Simulation summary

According to DFT (LDA), a two-dimensional structure of S8 Sn1 Ti3 (space group P-3m1, #164) (2L) has a work function of 6.30 eV. At the PBE+D3(BJ) level, α-stannous oxide (space group P4/nmm, #129) (biaxially strained by -0.75% in the (001) plane) shows a density of states within about 0.4 eV of the Fermi level of 0.050 states/eV per atom. According to DFT-PBE, a neutral indium monovacancy (site 2 of 4) in ordered In0.8Al0.2As (space group Cm, #8) (supercell of 30 atoms) (remark: doubtful: the moment doesn't fit the electron count, so bands are partly filled on this k-mesh) has a net spin moment of the cell of 0.555 μB and a largest spin moment on one atom of 0.076 μB. Experiment gives B1 Si2 Ti6 (P-62m) a = 6.801, c = 3.338 Å (diffraction). According to DFT-PBE, B1 Si2 Ti6 (space group P-62m, #189) has a lattice constant a of 6.788 Å and a lattice constant c of 3.315 Å. At the DFT-PBEsol level, an ordered Si0.5Sn0.5(0 0 1) slab (space group Pmma, #51) (12.1 Å layer with hydrogen surface passivation) shows a distance between the film's outermost nuclei other than H of 10.23 Å and a shortest distance between two atoms other than H of 2.434 Å. As measured, AlN (P63mc) has an electron affinity of 1.9 eV. According to HSE06@PBE, a 2H-aluminum nitride(11-20) slab (thickness t = 4.7 Å) has an electron affinity of 3.02 eV. According to DFT-PBEsol, ordered ZnSe0.2Te0.8 (space group R3m, #160) has an elastic constant C13 of 31.04 GPa, an elastic constant C33 of 97.29 GPa, an elastic constant C44 of 21.52 GPa, a Poisson's ratio (Hill average) of 0.298, a longitudinal speed of sound in a polycrystal of 3.882 km/s and a transverse speed of sound in a polycrystal of 2.081 km/s. According to DFT-PBEsol, Zn substituting for Fe in Bi2FeAlO6 (space group R3) (1 in 4) (remark: not the ground state) has a net spin moment of the cell of 14 μB and a largest spin moment on one atom of 3.688 μB. According to DFT-PBEsol, a Ga1 In2 Sb3(11-20) slab (space group P3m1, #156) (thickness t = 6.8 Å) has a surface energy of 0.47 J/m2. According to PBE+D3(BJ), ordered BiSbS1.5Te1.5 (space group Cm, #8) has a mean electron mass of 0.14 m_e. According to DFT-PBEsol, Ag2 Ge1 Mg1 Te4 (space group C2, #5) has a lattice constant a of 8.916 Å, a lattice constant b of 12.43 Å, a lattice constant c of 6.306 Å, a density of 5.528 g/cm³, a mean distance to the nearest neighbour of 2.669 Å and a mean distance from Ge to its 4 nearest neighbours of 2.620 Å. According to MACE-MPA-0+D3(BJ) (machine-learned potential), a neutral aluminum monovacancy (site 3 of 5) in ordered AlP0.8As0.2 (space group R3m, #160) (relative to the pure elements, supercell of 30 atoms) has a defect formation energy of 3.97 eV. According to r2SCAN+rVV10, a neutral hafnium monovacancy (site 3 of 3) in ordered HfTa0.5Nb0.5C2 (space group C2/m, #12) (relative to the pure elements, supercell of 32 atoms) has a defect formation energy of 6.73 eV. At the PBE+D3(BJ) level, ordered Hf0.5Zr0.5S2 (space group C2/m, #12) shows a lattice constant a of 13.06 Å, a lattice constant b of 3.620 Å, a lattice constant c of 6.265 Å, a density of 5.085 g/cm³, a mean distance to the nearest neighbour of 2.543 Å and a β of the conventional cell of 118.6 °. According to revPBE, a selenium substitutional on bismuth in half-Heusler YNiBi (space group F-43m, #216) (1 out of 8) (remark: doubtful: it includes the strain energy of another functional's geometry) has a substitution energy of -0.11 eV. According to revPBE, a neutral vanadium monovacancy (site 2 of 2) in O8 Ti1 V3 (space group Cmmm, #65) (supercell of 24 atoms) has a density of states within about 0.4 eV of the Fermi level of 0.068 states/eV per atom, a spin polarisation near the Fermi level of 37.03 %, a net spin moment of the cell of 1 μB and a largest spin moment on one atom of 0.465 μB. According to PBE+D3(BJ), neutral interstitial bromine in Br6 Ir1 Ru1 (space group P-31m, #162) (relative to the pure elements, supercell of 24 atoms) has a defect formation energy of 1.59 eV. Measurements on InP (P63mc) find a band gap of 1.42 eV (nanostructure, 300 K, photoluminescence). According to HSE06@PBE, a wurtzite indium(III) phosphide(11-20) slab (thickness t = 6.3 Å) has a calculated smallest direct gap of 2.113 eV. According to PET-OMAD-S (machine-learned potential), a δ′-niobium mononitride(10-10) slab (space group P6_3/mmc, #194) (thickness t = 7.7 Å) has a surface energy of 1.91 J/m2. Measurements on TiO2 (P42/mnm) find a volume of 10.41 Å³/atom (diffraction). At the DFT-PBE level, rutile titania (space group P4_2/mnm, #136) shows a volume of 10.7 Å³/atom. According to PET-OMat-S (machine-learned potential), a Ba1 S3 Se1(1 0 0) slab (space group P2_1/m, #11) (thickness t = 16.3 Å) has a surface energy of 0.22 J/m2. According to DFT-PBEsol, a Mg1 O2 Sn1(0 1 0) slab (space group P2_1/m, #11) (thickness t = 5.3 Å) has an ionization energy of 4.52 eV. According to PBEsol+SOC, cubic Laves phase yttrium dialuminide has a density of states within about 0.4 eV of the Fermi level of 0.525 states/eV per atom. At the DFT-PBE level, the (11-20) surface of InGa4Sb5 (space group R3m) (4.5 Å film) shows an electron affinity of 3.87 eV. According to revPBE, ordered Si0.625Ge0.375 (space group P-43m, #215) has a volume of 22.0 Å³/atom. According to DFT-PBEsol, a Bi1 Sb3 Se1 Te5(0 1 0) slab (space group Cm, #8) (thickness t = 6.4 Å) has a surface energy of 0.39 J/m2. At the MACE-MPA-0 (machine-learned potential) level, a η2-AlCu(0 1 0) slab (thickness t = 6.0 Å) shows a surface energy of 1.18 J/m2. According to DFT-PBE, a Ni1 Pt1 Si2(1 1 0) slab (space group P4mm, #99) (thickness t = 6.9 Å) (remark: doubtful) has a density of states within about 0.2 eV of the Fermi level of 0.255 states/eV per atom. According to optB88-vdW, an antimony substitutional on sulfur (site 1 of 7) in Nb1 S7 Se1 W3 (space group P3m1, #156) (1 out of 21) (remark: doubtful: the average over energy may be far from the value at the Fermi level itself, and can even change the other way) has a density of states within about 0.4 eV of the Fermi level of 0.196 states/eV per atom. At the SevenNet-0 (machine-learned potential) level, Al1 Ga9 In2 N12 (space group Cm, #8) shows a shear modulus (Hill average) of 81.11 GPa, a Young's modulus (Hill average) of 210.1 GPa, a highest zone-centre vibration of the computed cell of 690.2 cm⁻¹, an energy of mixing from InGa3N4 and AlGa3N4 in the Cm structure of -4.589 meV/atom, a Poisson's ratio (Hill average) of 0.295 and a Vickers hardness (empirical estimate) of 12.25 GPa. According to DFT-PBEsol, a Si4 Ta1 W1(1 0 0) slab (space group C2/m, #12) (thickness t = 4.0 Å) has a density of states within about 0.2 eV of the Fermi level of 0.767 states/eV per atom. According to DFT-r2SCAN, an ordered AlP0.5As0.5(1 1 0) slab (space group Pmn2_1, #31) (thickness t = 6.8 Å) has an ionization energy of 5.82 eV.